Calculated properties

optB88-vdW run on rock salt TaC finished: density of states within about 0.2 eV of the Fermi level = 0.328 states/eV per atom, mean Fermi velocity = 9.287 10⁵ m/s
GGA-PBEsol run on rhombohedral RuMgP2 in R3m, rhombohedral (remark: doubtful: the average over energy may be far from the value at the Fermi level itself, and can even change the other way) finished: density of states within about 0.2 eV of the Fermi level = 0.833 states/eV per atom
GGA-PBE run on Ti3Co3Ge2Si in P-6 finished: density of states within about 0.2 eV of the Fermi level = 0.767 states/eV per atom
GGA-PBE run on rhombohedral BiGa in R-3m, rhombohedral finished: density of states within about 0.2 eV of the Fermi level = 0.573 states/eV per atom
r2SCAN+rVV10 run on trigonal Sn4C3Ge in P3m1, trigonal finished: density of states within about 0.2 eV of the Fermi level = 0.205 states/eV per atom
GGA-PBEsol run on MoIrCoNi in Pmmm, on the lattice of NbIrCoNi finished: density of states within about 0.2 eV of the Fermi level = 1.145 states/eV per atom, mean Fermi velocity = 2.283 10⁵ m/s, largest spin moment on one atom = 0.000 μB
GGA-PBEsol run on tetragonal MoReO6 in P4/mmm, tetragonal, +2% strain along [100], no Poisson relaxation finished: density of states within about 0.2 eV of the Fermi level = 0.160 states/eV per atom, uniaxial stress, positive in tension = 11.27 GPa
GGA-PBEsol run on orthorhombic MoNbO5 in Amm2, orthorhombic, -1% (010) biaxial strain finished: density of states within about 0.2 eV of the Fermi level = 0.266 states/eV per atom, spin polarisation near the Fermi level = 20.19 %, energy relative to the unstrained cell = 3.511 meV/atom, mean in-plane stress, positive in tension = -4.027 GPa
GGA-PBEsol run on cubic Zn2Hf in Fd-3m, cubic, at the lattice parameters of HfW2 finished: density of states within about 0.2 eV of the Fermi level = 1.179 states/eV per atom
GGA-PBEsol run on half-Heusler MnPtSn in F-43m, -2% biaxial strain in the (111) plane finished: density of states within about 0.2 eV of the Fermi level = 0.596 states/eV per atom, mean Fermi velocity = 5.046 10⁵ m/s, spin polarisation near the Fermi level = -16.65 %, largest spin moment on one atom = 3.555 μB, energy relative to the unstrained cell = 6.676 meV/atom, mean in-plane stress, positive in tension = -2.869 GPa [lab value: unstrained MnPtSn (cubic half-Heusler, F-43m): ordered moment 3.52 μB (for Mn, 2 K, powder neutron diffraction)]
WC run on hexagonal W2NbC3 in P-62m, hexagonal, P = 10 GPa finished: density of states within about 0.2 eV of the Fermi level = 0.410 states/eV per atom
RPBE run on rhombohedral Zr2CN in R-3m, rhombohedral finished: density of states within about 0.2 eV of the Fermi level = 0.262 states/eV per atom, mean Fermi velocity = 7.977 10⁵ m/s
DFT-LDA run on orthorhombic Al2TeS in Fmmm, orthorhombic, P = 3 GPa finished: density of states within about 0.2 eV of the Fermi level = 0.115 states/eV per atom
DFT-LDA run on hexagonal PdSe2 in P63/mmc, hexagonal finished: density of states within about 0.2 eV of the Fermi level = 0.514 states/eV per atom, energy relative to the Pbca structure = 230.6 meV/atom
GGA-PBE run on orthorhombic WHfO4 in Cmmm, orthorhombic, -1% (001) biaxial strain finished: density of states within about 0.2 eV of the Fermi level = 0.768 states/eV per atom, energy relative to the unstrained cell = 2.225 meV/atom, mean in-plane stress, positive in tension = -2.821 GPa
GGA-PBEsol run on rhombohedral Ni2PtCo2 in R3m, rhombohedral, +3.6% (11-20) biaxial strain finished: density of states within about 0.2 eV of the Fermi level = 1.299 states/eV per atom, spin polarisation near the Fermi level = -72.91 %, largest spin moment on one atom = 1.824 μB, energy relative to the unstrained cell = 41.29 meV/atom, mean in-plane stress, positive in tension = 14.80 GPa
GGA-PBEsol run on orthorhombic Cu2Sr2SiGe in Pmm2, orthorhombic, +2% (001) biaxial strain, out-of-plane dimension fixed finished: density of states within about 0.2 eV of the Fermi level = 0.568 states/eV per atom, energy relative to the unstrained cell = 6.464 meV/atom, mean in-plane stress, positive in tension = 2.353 GPa
DFT-LDA run on orthorhombic Sn2NiCu2Ag3 in Amm2, orthorhombic, -1.5% (010) biaxial strain finished: density of states within about 0.2 eV of the Fermi level = 0.405 states/eV per atom
GGA-PBEsol run on hexagonal Hf2P in P-62m, hexagonal, -1.5% (0001) biaxial strain finished: density of states within about 0.2 eV of the Fermi level = 0.538 states/eV per atom, energy relative to the unstrained cell = 7.017 meV/atom, mean in-plane stress, positive in tension = -4.581 GPa
GGA-PBE run on hexagonal ScY in P-6m2, hexagonal, +0.75% uniaxial strain parallel to [0001] finished: density of states within about 0.2 eV of the Fermi level = 1.937 states/eV per atom, mean Fermi velocity = 2.540 10⁵ m/s
GGA-PBEsol run on tetragonal Ni4Fe3Mn3 in P4/mmm, tetragonal, +1.2% uniaxial strain parallel to [110] (remark: doubtful) finished: density of states within about 0.2 eV of the Fermi level = 1.172 states/eV per atom, spin polarisation near the Fermi level = 32.19 %, largest spin moment on one atom = 2.478 μB, energy relative to the unstrained cell = 0.861 meV/atom, uniaxial stress, positive in tension = 2.163 GPa
GGA-PBEsol run on orthorhombic TaSiCSn in Pmm2, orthorhombic, -2.4% (001) biaxial strain, out-of-plane dimension fixed finished: density of states within about 0.2 eV of the Fermi level = 0.469 states/eV per atom, mean Fermi velocity = 4.350 10⁵ m/s, mean in-plane stress, positive in tension = -7.645 GPa
r2SCAN meta-GGA run on trigonal RuNb3N4 in P3m1, trigonal, +0.75% (0001) biaxial strain finished: density of states within about 0.2 eV of the Fermi level = 0.407 states/eV per atom
GGA-PBEsol run on B20 MnSi in P213, -1.2% uniaxial strain along [110] finished: density of states within about 0.2 eV of the Fermi level = 0.687 states/eV per atom, spin polarisation near the Fermi level = -35.88 %, largest spin moment on one atom = 0.960 μB, energy relative to the unstrained cell = 1.993 meV/atom, uniaxial stress, positive in tension = -4.595 GPa [lab value: unstrained MnSi (cubic B20, P213): ordered moment 0.4 μB (for Mn, helimagnetic ordered state)]
AM05 run on tetragonal Pd3Pt3La2 in P-4m2, tetragonal, +2% (100) biaxial strain (remark: doubtful) finished: density of states within about 0.2 eV of the Fermi level = 0.474 states/eV per atom
PBE+D3(BJ) run on MgGePSb in R3m finished: density of states within about 0.2 eV of the Fermi level = 0.585 states/eV per atom
r2SCAN+rVV10 run on trigonal MoTaSTe3 in P3m1, trigonal, -3.6% uniaxial strain parallel to [1-100] finished: density of states within about 0.2 eV of the Fermi level = 0.578 states/eV per atom
optB86b-vdW run on TiOCl, sheet, on the lattice of VOCl finished: density of states within about 0.2 eV of the Fermi level = 0.469 states/eV per atom
r2SCAN meta-GGA run on Nb4AsP3 in C2 finished: density of states within about 0.2 eV of the Fermi level = 0.111 states/eV per atom
DFT-LDA run on Fe2RuCd in Fm-3m finished: density of states within about 0.2 eV of the Fermi level = 1.326 states/eV per atom, mean Fermi velocity = 1.629 10⁵ m/s, spin polarisation near the Fermi level = -55.65 %, largest spin moment on one atom = 2.589 μB
optB88-vdW run on CdI2-type PdTe2, P = 3 GPa finished: density of states within about 0.2 eV of the Fermi level = 0.525 states/eV per atom
PBE+rVV10L run on tetragonal GeGa2Te4 in I-4m2, tetragonal finished: density of states within about 0.2 eV of the Fermi level = 0.583 states/eV per atom